Calculated properties

1. tetragonal Y5LaCa2Te8 [P4/mmm]: r2SCAN+rVV10 ρ_calc 5.81 g/cm³, E_compound − E_competing phases 46 meV/atom, E_coh 4.80 eV/atom, density of states at the Fermi level 0.47 per eV per atom
2. monoclinic BiAsO3 [Pc]: r2SCAN meta-GGA high-frequency dielectric constant ε_∞ (r2SCAN) 4.84
3. Zn3As2 [I41/acd]: HSE06 hybrid DFT calculated E_g^dir 1.00 eV [lab value: band gap 1.0 eV]
4. monoclinic CuCs3SiTe3Se [Cm]: an optimally tuned hybrid (PBE-based, with a spin-orbit correction) min. direct gap minus E_g (optimally tuned hybrid DFT) 0.02 eV
5. MgSn2F6 [Pmn21]: DD-r2SCANH with spin-orbit coupling calculated bandgap energy 7.0 eV
6. cubic FeMgH3 [Pm-3m]: r2SCAN meta-GGA V/N 7 Å³ per atom
7. orthorhombic Cu10Hf7(001) surface [Cmce]: r2SCAN meta-GGA surface formation energy 2.0 J m-2
8. tetragonal Al2AsS4 [P4/nnc]: r2SCAN meta-GGA B_0 26 GPa
9. 2H-molybdenum diselenide: DD-r2SCANH with spin-orbit coupling DD-r²SCANH direct–fundamental gap difference E_g,dir − E_g 0.40 eV
10. VRhB3 [Cmcm]: r2SCAN meta-GGA net spin moment 0.0 Bohr magnetons per atom
11. cubic RuRb2As2 [Fd-3m]: r2SCAN meta-GGA V/N 31 Å³ per atom
12. MgBeS2 [I-42d], temperature: 300, grain: 20: r2SCAN+rVV10 r2SCAN BTE lattice thermal conductivity along c at room temperature 21.24 W/m·K
13. delafossite cuprous ferrite [R-3m], temperature: 300: Boltzmann equation in the hybrid HSE06 average phonon broadening relative to mode frequency at room temperature from the BTE with the HSE06 hybrid functional 1.84 %, off-diagonal share of the lattice thermal conductivity at room temperature in an HSE06 BTE calculation 0.96 %
14. rhombohedral AlCu2Ca [R-3m]: r2SCAN meta-GGA electrical resistivity due to phonon scattering at room temperature in the direction of highest conductivity (r²SCAN plus any spin-orbit coupling correction) 18.55 μΩ cm
15. trigonal MoTeSe [P-3m1], temperature: 300: r2SCAN+rVV10 r2SCAN BTE lattice thermal conductivity along c at room temperature 2.15 W/m·K
16. rhombohedral AlB4P4N [R3m]: HSE06 hybrid DFT calculated E_g^dir 2.83 eV
17. CaIrO3-type alumina: r2SCAN0 V/N 8 Å³ per atom [lab value: Al2O3 (R-3c): volume 8.47 Å³/atom (diffraction)]
18. TiW2O6F3 [P3m1], wavelength: 555, thickness: 200: PBEsol, from the optical spectrum ω_p,intra 2.99 eV
19. rhombohedral Sc2Ca3S5 [R-3m]: r2SCAN+rVV10 resistivity–MFP product 22.5 10⁻¹⁶ Ω m², product of bulk resistivity and mean free path along the most favourable axis 16.1 10⁻¹⁶ Ω m², ρλ figure of merit along the least favorable axis 109.8 10⁻¹⁶ Ω m², charge-current spin polarization P_j (majority spin positive) 0.00 %
20. orthorhombic TaMg2N3 [Cmc2_1]: r2SCAN meta-GGA hydrostatic piezoelectric charge coefficient 6.0 pC/N, minimum principal piezoelectric strain coefficient for a field along the polar axis -11.1 pC/N, maximum shear-mode piezoelectric charge coefficient 27.9 pC/N, highest piezoelectric coupling k² for thickness-shear vibration 21.7 %
21. orthorhombic HgS2 [Pnnm]: r2SCAN meta-GGA ρ_calc 5.74 g/cm³, E_coh 2.16 eV/atom
22. cubic SnPdLi2 [F-43m]: r2SCAN meta-GGA net spin moment 0.0 Bohr magnetons per atom
23. orthorhombic CrPdLiO4 [Imma], gap: own, wavelength: 589, thickness: 200: r2SCAN+U with independent particles and r2SCAN+U's gap, at long wavelengths static refractive index in the independent-particle approximation 2.69, static birefringence Δn (IPA) 0.203
24. In4AsP3 [Pmn21], (210) surface: r2SCAN+rVV10 surface formation energy 0.7 J m-2